First-principles data

CuCs2F6 in No. 139 / r²SCAN (remark: the magnetic order is undecided) / maximum on-site magnetic moment 0.52 Bohr magnetons / magnetic polarization J 0.07 T / FM stabilisation energy against the most favourable competing order 0.0 meV per magnetic atom
MnCoCu2S4 in No. 121 / r²SCAN / maximum on-site magnetic moment 3.61 Bohr magnetons / magnetic polarization J 0.00 T / magnitude of the spin polarisation of the Fermi-level density of states 92 % / FM stabilisation energy against the most favourable competing order -39 meV per magnetic atom
Na2VO2 in P-3m1 / r²SCAN / maximum on-site magnetic moment 1.59 Bohr magnetons / magnetic polarization J 0.00 T / magnitude of the spin polarisation of the Fermi-level density of states 0.0 % / FM stabilisation energy against the most favourable competing order -24 meV per magnetic atom
Al3Fe in No. 194 / r²SCAN / maximum on-site magnetic moment 0.95 Bohr magnetons / magnetic polarization J 0.00 T / magnitude of the spin polarisation of the Fermi-level density of states 0.0 % / FM stabilisation energy against the most favourable competing order -16 meV per magnetic atom
GaPtIrNpSi in No. 67 / r²SCAN / maximum on-site magnetic moment 3.60 Bohr magnetons / magnetic polarization J 0.00 T / magnitude of the spin polarisation of the Fermi-level density of states 0.0 % / FM stabilisation energy against the most favourable competing order -22 meV per magnetic atom
Cr3Cs4Cl12 in No. 8 / r2SCAN+U (remark: the magnetic order is undecided) / maximum on-site magnetic moment 3.43 Bohr magnetons / magnetic polarization J 0.09 T / FM stabilisation energy against the most favourable competing order -2 meV per magnetic atom
Cr2TlKSe4 in No. 10 / r²SCAN / maximum on-site magnetic moment 3.02 Bohr magnetons / magnetic polarization J 0.37 T / FM stabilisation energy against the most favourable competing order 2 meV per magnetic atom
WVO4 in No. 12 / r²SCAN / maximum on-site magnetic moment 1.39 Bohr magnetons / magnetic polarization J 0.37 T / magnitude of the spin polarisation of the Fermi-level density of states 100 % / FM stabilisation energy against the most favourable competing order 9 meV per magnetic atom
LaRhBiSb in P4/nmm / r²SCAN / maximum on-site magnetic moment 0.41 Bohr magnetons / magnetic polarization J 0.05 T / magnitude of the spin polarisation of the Fermi-level density of states 3 % / FM stabilisation energy against the most favourable competing order 0.0 meV per magnetic atom
Cu4O3 in No. 141 / GGA-PBE / maximum on-site magnetic moment 0.41 Bohr magnetons / magnetic polarization J 0.00 T / magnitude of the spin polarisation of the Fermi-level density of states 0.0 % / FM stabilisation energy against the most favourable competing order -6 meV per magnetic atom; vs observed: ordered moment = 0.46 μB (for Cu, on Cu²⁺, the only magnetic site, by neutron diffraction, on a natural single crystal)
MnICl in No. 12 / r2SCAN+U / maximum on-site magnetic moment 4.49 Bohr magnetons / magnetic polarization J 0.00 T / FM stabilisation energy against the most favourable competing order -2 meV per magnetic atom
Gd2Pt2In in P4/mbm / r²SCAN / maximum on-site magnetic moment 7.05 Bohr magnetons / magnetic polarization J 0.00 T / magnitude of the spin polarisation of the Fermi-level density of states 0.0 % / FM stabilisation energy against the most favourable competing order -4 meV per magnetic atom
CaGeOsO5 in No. 15 / r²SCAN / maximum on-site magnetic moment 0.66 Bohr magnetons / magnetic polarization J 0.00 T / FM stabilisation energy against the most favourable competing order -119 meV per magnetic atom
Ca2NiMnO6 in P21/c / GGA-PBE / maximum on-site magnetic moment 2.24 Bohr magnetons / magnetic polarization J 0.33 T / FM stabilisation energy against the most favourable competing order 1 meV per magnetic atom
V3Cr2Ba2O9 in No. 123 / GGA-PBE / maximum on-site magnetic moment 1.31 Bohr magnetons / magnetic polarization J 0.01 T / magnitude of the spin polarisation of the Fermi-level density of states 7 %
GdSr2NaTe4 in No. 166 / r²SCAN / maximum on-site magnetic moment 7.03 Bohr magnetons / magnetic polarization J 0.00 T / FM stabilisation energy against the most favourable competing order -2 meV per magnetic atom